Calculated properties

When SrTiO3 (Amm2) (+1.6% uniaxial strain along [100]) is calculated with GW (G₀W₀@PBE) (remark: doubtful: the cell may not be fully relaxed), the calculated smallest direct gap is 3.704 eV. In the lab, unstrained SrTiO3 (cubic perovskite) shows a smallest direct gap of 3.75 eV (298 K, Gamma-Gamma).
We ran DFT (PBEsol) on tetragonal SiGa (I-4m2, #119) (remark: doubtful) and found that its mean distance to the nearest neighbour is 2.569 Å and its lattice constant a is 4.958 Å.
We ran DFT (PBEsol) on monoclinic MoNi3Ge2Si2 (Pm, #6) and found that its volume is 13.3 Å³/atom.
We ran DFT (PBEsol) on hexagonal FeSi (P6_3/mmc, #194) (started as NiAs type) and found that its density is 6.366 g/cm³, its mean distance to the nearest neighbour is 2.334 Å, its lattice constant a is 2.696 Å, its lattice constant c is 6.958 Å and its shortest distance from Fe to another atom is 2.334 Å. In the lab, FeSi (cubic, P213) shows a density of 6.21 g/cm³.
We ran DFT (PBE) on BaF2 (Fm-3m) (on the lattice of SrF2) and found that its static dielectric constant is 5.6. In the lab, unstrained BaF2 (fluorite, Fm-3m) shows a static permittivity of 7.32 (298 K).
When rhombohedral ordered Hf0.5Zr0.5C (R-3m, #166) (-1.5% biaxial strain in the (0001) plane) is calculated with DFT (PBEsol), the lattice constant a is 3.230 Å, the lattice constant c is 32.42 Å, the density is 9.989 g/cm³, the mean distance to the nearest neighbour is 2.299 Å, the shortest distance from Zr to its first shell of neighbours is 2.312 Å and the longest distance from Zr to its first shell of neighbours is 2.315 Å.
When orthorhombic Cu6SnSb (Pmm2, #25) (+3% uniaxial strain along [001], other dimensions held) is calculated with DFT (PBE) (remark: doubtful), the energy relative to the unstrained cell is 4.529 meV/atom.
We ran HSE06@PBE on alpha-Mg2SiO4 (at 1.5 GPa) and found that its calculated smallest direct gap is 6.717 eV. As measured, Mg2SiO4 (forsterite, olivine, Pnma) at ambient pressure has a band gap of 8.8 eV (approximate).
We ran PET-MAD-S 1.6 (machine-learned potential) on γ-TiCu (at 5 GPa) and found that its volume is 13.6 Å³/atom. Measurements on TiCu (P4/nmm) at ambient pressure find a volume of 14.22 Å³/atom (diffraction).
We ran SevenNet-0+D3(BJ) (machine-learned potential) on Na2TaNbO6 (R3) and found that its bulk modulus is 123 GPa.
We ran DFT (r2SCAN) on Cd4Zn2SSe5 (P3m1) (-1.5% biaxial strain in the (0001) plane, other dimensions held) and found that its hole mass (harmonic mean over directions) is 0.360 m_e, its energy relative to the unstrained cell is 5.446 meV/atom and its mean in-plane stress, positive in tension is -2.017 GPa.
When LaScO3 (P-3m1) (on the lattice of LaYO3) is calculated with mBJ, the hole mass (harmonic mean over directions) is 3.572 m_e.